crystal, symmetry, system, theory, remark, result, experiment
orthorhombic intermetallic Ca₂RhCuGa, #44, -, GGA-PBEsol, without LO-TO splitting, highest zone-center phonon 234 cm⁻¹, -
orthorhombic intermetallic Ba₂SrNa, #35, same cell size and shape as Ba₂SrCa, GGA-PBEsol, -, mean distance to the nearest neighbour 3.936 Å; mean distance from the Na site to its 14 nearest neighbours 4.251 Å, -
1T-tantalum(IV) selenide, #164, under uniaxial strain of -2% in the [11̄00] direction, r²SCAN+rVV10, -, "density of states within about 0.2 eV of the Fermi level 0.491 states/eV per atom; mean Fermi velocity 5.483 10⁵ m/s; energy relative to the unstrained cell 3.942 meV/atom; uniaxial stress, positive in tension -2.904 GPa", -
monoclinic Zn₃Cd₂Se₃TeS, #8, -, PET-OMat-S (machine-learned potential), -, volume 26.3 Å³ per atom, -
γ′-PtFe₃N, -, -, MACE-MPA-0 (machine-learned potential), -, volume 11.3 Å³ per atom, -
orthorhombic indium aluminum phosphide In₂AlP₃, #44, -, GGA-PBEsol, -, volume 23.6 Å³ per atom, -
oP10-chromium tetraboride, -, -, r²SCAN, -, transverse speed of sound in a polycrystal 8.044 km/s; elastic Debye temperature 1353 K, -
orthorhombic Sr₅BaSi₂O₁₀, #42, "biaxial ε_∥ = -2.4%, (001) plane", HISS+SOC, -, calculated band gap 6.12 eV, -
rhombohedral intermetallic LaZnGa₂, #166, same cell size and shape as LaAuGa₂, GGA-PBEsol, -, "density of states within about 0.2 eV of the Fermi level 0.382 states/eV per atom; mean Fermi velocity 5.582 10⁵ m/s; Drude plasma energy (mean over directions) 4.000 eV; Drude plasma energy (in the basal plane) 3.978 eV; Drude plasma energy (along c) 4.044 eV; resistivity times mean free path, ρλ (mean over directions) 19.24 10⁻¹⁶ Ω m²", -
tetragonal KLiSSe₄, #82, -, r²SCAN, -, density 3.050 g/cm³; mean distance to the nearest neighbour 2.403 Å; lattice constant a 7.477 Å; lattice constant c 7.674 Å; mean distance from the Se site to its first shell of neighbours 2.216 Å, -
triclinic SnBa₄GeSeS₇, #1, -, optB88-vdW, doubtful, hole mass (harmonic mean over directions) 0.549 m_e, -
PtGeTe, Pmn21, -, PET-MAD-S 1.6 (machine-learned potential), -, volume 21.7 Å³ per atom, -
tetragonal titanium zirconium tin arsenide TiZrSn₂As₂, #99, same cell size and shape as TiZrSn₂Sb₂, HSE, -, lowest optical phonon at the zone centre (negative if imaginary) -54.56 cm⁻¹, -
KAuSe2, P4/mbm, -3% biaxial strain in the (100) plane, BEEF-vdW, without LO-TO splitting, highest zone-center phonon 215 cm⁻¹, unstrained KAuSe2 (P4/mbm): highest zone-centre phonon = 231 cm⁻¹ (far-infrared absorption)
cubic lithium zirconium iridium silicide LiZrIrSi, #216, -, MS2, -, volume 14.6 Å³ per atom, -
tetragonal intermetallic Ti₄LiAg, #123, -, AM05, -, density of states within about 0.2 eV of the Fermi level 0.810 states/eV per atom, -
orthorhombic Ga₂SrSe₂Te₂, #66, -, r²SCAN, -, formation energy -1.05 eV per atom, -
MgZn2S3, Immm, -, GGA-PBEsol, -, volume 16.4 Å³ per atom, -
rhombohedral sodium yttrium indium iodide Na₂YInI₆, #146, -, PET-OMat-S (machine-learned potential), -, elastic constant C44 5.59 GPa; Poisson's ratio (Hill average) 0.330; longitudinal speed of sound in a polycrystal 2.168 km/s; transverse speed of sound in a polycrystal 1.093 km/s; elastic Debye temperature 104.3 K, -
tetragonal indium gallium aluminum antimonide InGa₂AlSb₄, #111, "biaxial ε_∥ = +2%, (001) plane", HSE, -, "calculated smallest direct gap 0.472 eV; energy relative to the unstrained cell 6.098 meV/atom; mean in-plane stress, positive in tension 1.565 GPa", -
orthorhombic intermetallic Mg₂CdSc₆Hg₃, #65, -, GGA-PBEsol, -, density of states within about 0.4 eV of the Fermi level 1.002 states/eV per atom, -
LaYAuGe, Amm2, -, optB88-vdW, doubtful: it includes the strain energy of another functional's geometry, formation energy -0.85 eV per atom, -
Mg4ZnO5, R-3m, -, GGA-PBEsol, -, formation energy -2.49 eV per atom, -
NaSnP, P3m1, -, LAK, -, calculated smallest direct gap 1.774 eV, -
Ga2TaNbO8, Cm, -, SevenNet-l3i5+D3(BJ) (machine-learned potential), -, shear modulus (Hill average) 57.58 GPa; Young's modulus (Hill average) 155.3 GPa; highest zone-centre vibration of the computed cell 908.6 cm⁻¹; energy of mixing from GaNbO4 and GaTaO4 in the C2/m structure 0.305 meV/atom; Poisson's ratio (Hill average) 0.348; longitudinal speed of sound in a polycrystal 6.489 km/s, -
orthorhombic intermetallic CoAl₅, #47, -, PET-OMat-S (machine-learned potential), -, lowest optical phonon at the zone centre (negative if imaginary) 95.41 cm⁻¹, -
cubic sodium cadmium iridium hydride NaCdIrH₆, #216, P = 5 GPa, HSE, -, lowest optical phonon at the zone centre (negative if imaginary) 89.69 cm⁻¹, -
ZrRuIrAl, F-43m, -, r²SCAN, without LO-TO splitting, highest zone-center phonon 284 cm⁻¹, -
K3Rh3Te5Se, Cm, -, rev-vdW-DF2, doubtful: it includes the strain energy of another functional's geometry, formation energy -0.54 eV per atom, -
orthorhombic NaLaSrSSe₂, #63, -, B1WC, -, calculated band gap 2.64 eV, -
orthorhombic magnesium mercury zinc selenide MgHg₂Zn₂Se₅, #44, -, HSE, -, formation energy -0.74 eV per atom, -
monoclinic niobium tin platinum selenide NbSn₂PtSe₈, #10, -, LDA, doubtful: it relaxed to a cell whose proportions differ from the given one's by over 8%, formation energy -0.42 eV per atom, -